Task: estimate the r2SCAN meta-GGA result for tetragonal Cu₂PS₄(100) [I4̄2m, no. 121] (film thickness 13.3 Å).
Answer: work function Φ 6.02 eV

In experiments on Zn0.75Mg0.25S (alloy, P63mc), the band gap is 3.95 eV (film, 300 K, optical transmission).
Task: estimate the r2SCAN meta-GGA result for a neutral vacant Zn site (Va_Zn) (site 5 of 6) in trigonal Zn₃MgS₄ [P3m1, no. 156] (48 atoms per supercell) (remark: doubtful: the moment doesn't fit the electron count, so bands are partly filled on this k-mesh).
Answer: computed largest Eg near the Fermi energy 2.353 eV and computed HOMO-LUMO energy gap ΔEHL 0.000 eV

Task: estimate the r2SCAN+D3(BJ) result for Ga-site Al (Al_Ga) (site 3 of 3) in hexagonal Ga₃InTe₄ [P6₃mc, no. 186] (1 of 18 replaced).
Answer: cell parameter a 4.126 Å, lattice parameter c 34.46 Å, average of the 4 shortest interatomic distances from the doping site 2.617 Å and change in average atomic volume 0.079 %

Task: estimate the HSE06 hybrid DFT result for rhombohedral AgPd₂La₃ [R3̄c, no. 167].
Answer: electronic DOS in a window of about ±0.4 eV centered on the Fermi energy 0.744 states/eV per atom